Simulation summary

sphalerite zinc telluride, biaxially strained by +2.25% in the (001) plane, cell otherwise fixed / PBE+D3 / energy relative to the unstrained cell 9.138 meV/atom / mean in-plane stress, positive in tension 2.111 GPa
rhombohedral PbBr2 (lead(II) bromide) (space group R-3m, no. 166) / LDA / mean electron effective mass 0.42 electron masses
CuAu-type In0.5Ga0.5P / PBE (remark: without LO-TO splitting) / highest zone-center phonon frequency 326 cm⁻¹ [lab value: In0.5Ga0.5P (alloy, F-43m): highest zone-centre phonon 372 cm⁻¹ (infrared transmission)]
cubic NiFe2 (space group Fm-3m, no. 225) / HSE06 / net magnetic moment 2.39 μB per atom